{"formula": "molybdenum rhenium sulfide (MoReS4)", "sg": "Pmma", "case": "atomically thin sheet, 1L", "xc": "vdW-DF2", "calculated E_gap [eV]": 0.00}
{"formula": "SiC", "sg": "P63/mmc", "case": "(10-10) surface plane, 12.4 Å thick", "expt.": "SiC (phase not stated): mean surface energy 2.8 J/m² (ceramic)", "xc": "WC", "remark": "doubtful: it includes the strain energy of another functional's geometry", "E_surf [J m⁻²]": 3.25}
{"formula": "ordered Ag2Se0.5Te0.5", "sg": "Pc", "case": "(010) surface plane, 8.7 Å thick", "xc": "DFT (PBEsol)", "E_surf [J m⁻²]": 0.47}
{"formula": "intermetallic CuNi3", "sg": "Pm-3m", "xc": "DFT (PBEsol)", "a-axis length [angstrom]": 3.485, "crystallographic density Dx [g/cm³]": 9.401, "mean nearest-neighbour distance [angstrom]": 2.464, "shortest interatomic distance [angstrom]": 2.464}
{"formula": "GaAl3O6", "sg": "R-3", "case": "(11-20) surface, 4.9 Å film", "expt.": "GaAl3O6 (alloy, R-3c): band gap 7.88 eV (film, XPS energy-loss onset)", "xc": "HSE06 hybrid DFT", "calculated Eg (direct) [eV]": 5.211}
{"formula": "gamma-LiAlO2", "case": "(001) surface plane, 7.8 Å thick", "xc": "LAK", "EA [eV]": 2.32}
{"formula": "rhombohedral BiI3", "case": "atomically thin sheet, 1L", "expt.": "BiI3 (6-layer polytype, R-3): band gap 2.8 eV (film, 1 layer, scanning tunnelling spectroscopy)", "xc": "HSE06@PBE", "calculated E_gap [eV]": 3.29}
{"formula": "Mn2AlSb", "sg": "P21", "xc": "r2SCAN meta-GGA", "magnetic moment per atom [Bohr magnetons per atom]": 1.33}